Simulation summary

AgCuB₂Se₄ in I4̄, #82
functional: HSEsol
magnetization M: 0.00 μB/atom

Co₂SeS₃ in P2₁, #4
functional: DFT (r2SCAN)
formation energy per atom: -0.41 eV atom⁻¹

ScCr₂B₄ in Immm, #71, spin-unpolarized
functional: DFT (r2SCAN)
atomic volume: 8.9 Å^3/atom

cubic K₃Sb in Fm3̄m, #225
functional: DFT (PBE)
density: 2.54 g cm⁻³
cohesive energy of the solid: 1.72 eV atom⁻¹
experiment: density 2.59 g/cm³ (cubic, BiF3 type, X-ray density)

YBiCl₆ in P6̄, #174
functional: r2SCAN+rVV10
magnetization M: 0.00 μB/atom

MnAs in P6₃/mmc, #194
functional: r2SCAN+U
largest local moment: 4.18 μB
μ0M: 1.24 T
magnitude of the spin polarization at the Fermi level: 91 %
energetic preference for ferromagnetism over the lowest-lying alternative ordering: 131.9 meV per magnetic atom
experiment: ordered moment 3.3 μB (for Mn, 4 K, neutron diffraction), saturation magnetisation 1.09 T (extrapolated to 0 K)

ZnNiO2 in P4/mmm
functional: r2SCAN+U+rVV10 fit to orders, Monte Carlo
Néel temperature from energy mapping: 309 K

NaV₂F₆ in P4₂nm, #102
functional: r2SCAN+U
magnetization M: 0.56 μB/atom

CuGaI₂ in I4/mcm, #140
functional: r2SCAN+rVV10
formation energy per atom: -0.19 eV atom⁻¹

MnSiF₇ in P2₁, #4
functional: r2SCAN+U+rVV10
density: 3.13 g cm⁻³
energy relative to the most stable decomposition products: 52 meV atom⁻¹

AlN in Fm-3m
functional: DFT (PBE)
compression modulus: 252 GPa
experiment: bulk modulus 295 GPa (powder, diamond anvil cell equation of state)

NbMoO₅Cl in Pm, #6
functional: r2SCAN+rVV10
calculated smallest direct bandgap minus fundamental bandgap of an isolated layer: 0.52 eV
monolayer ionization potential: 8.44 eV
ΔE_vac across an isolated layer: 0.37 eV
calculated band gap increase from bulk to freestanding monolayer: -0.03 eV
2D magnetization M2D of a freestanding layer: 0 μB per nm²

Na₃VO₄·3H₂O in R3, #146
functional: r2SCAN+rVV10
formation energy per atom: -1.71 eV atom⁻¹

K4MgBeSi4O12 in I-4
functional: DFT (r2SCAN)
calculated direct gap Eg^dir: 3.84 eV

NaMgF₃ in R3c, #161
functional: r2SCAN+U
magnetization M: 0.00 μB/atom

Y2PtSn in P21/m
functional: DFT (r2SCAN)
density: 8.13 g cm⁻³
energy relative to the most stable decomposition products: -2 meV atom⁻¹
cohesive energy of the solid: 5.42 eV atom⁻¹
electronic DOS g(EF): 0.25 per eV per atom

Hf₂ZrNi₉ in P4/mmm, #123
functional: DFT (r2SCAN)
formation energy per atom: -0.44 eV atom⁻¹

K2ScCrF6 in Fm-3m
functional: r2SCAN+U
remark: the magnetic order is undecided
magnetization M: 0.50 μB/atom

Ni4MnCl10 in C2/m
functional: r2SCAN+U
formation energy per atom: -1.16 eV atom⁻¹

YPtGe in Pnma
functional: the RPA on formation and cohesion (on PBEsol's orbitals)
RPA formation energy: -1.21 eV atom⁻¹

VO₂ in P2₁/c, #14
functional: DFT (r2SCAN)
largest local moment: 0.80 μB
μ0M: 0.35 T
energetic preference for ferromagnetism over the lowest-lying alternative ordering: 16 meV per magnetic atom

CaB₂O₄ in Aea2, #41
functional: r2SCAN, static, by perturbation theory
static powder SHG coefficient: 1.16 pm/V
maximum co-polarised NLO coefficient d in the static limit: 1.73 pm/V

PtCd2Zn2 in Pn-3m
functional: DFT (r2SCAN)
density: 8.48 g cm⁻³
energy relative to the most stable decomposition products: 99 meV atom⁻¹
cohesive energy of the solid: 2.38 eV atom⁻¹
electronic DOS g(EF): 0.19 per eV per atom

RbLi₃TiS₄ in P4̄3m, #215
functional: r2SCANh
formation energy per atom: -1.56 eV atom⁻¹

CeHfF₇ in P2₁, #4
functional: DFT (r2SCAN)
remark: the magnetic order is undecided
largest local moment: 0.94 μB
μ0M: 0.08 T
energetic preference for ferromagnetism over the lowest-lying alternative ordering: 0.0 meV per magnetic atom

LaAsSe in Pnma, #62
functional: DFT (PBE)
atomic volume: 25.8 Å^3/atom

Ag2TiF8 in P1
functional: r2SCAN+U
formation energy per atom: -2.33 eV atom⁻¹

KNa3Pt2As4 in Amm2
functional: DFT (r2SCAN)
magnetization M: 0.00 μB/atom

RbMnSb₂ in I4/mmm, #139
functional: DFT (r2SCAN)
largest local moment: 4.08 μB
μ0M: 0.00 T
magnitude of the spin polarization at the Fermi level: 0.0 %
energetic preference for ferromagnetism over the lowest-lying alternative ordering: -139 meV per magnetic atom

Li2VSb in I4/mmm
functional: DFT (PBE)
magnetization M: 0.00 μB/atom

AgTe in Cmcm
functional: DFT (PBE)
density: 6.67 g cm⁻³
energy relative to the most stable decomposition products: 67 meV atom⁻¹
cohesive energy of the solid: 2.45 eV atom⁻¹
electronic DOS g(EF): 0.53 per eV per atom
experiment: AgTe (empressite, Pnma): density 7.61 g/cm³

ClF₃ in Pnma, #62
functional: diffusion Monte Carlo on cohesion (with LDA's fixed nodes, against r2SCAN+rVV10)
DMC correction to the cohesive energy: -0.33 eV atom⁻¹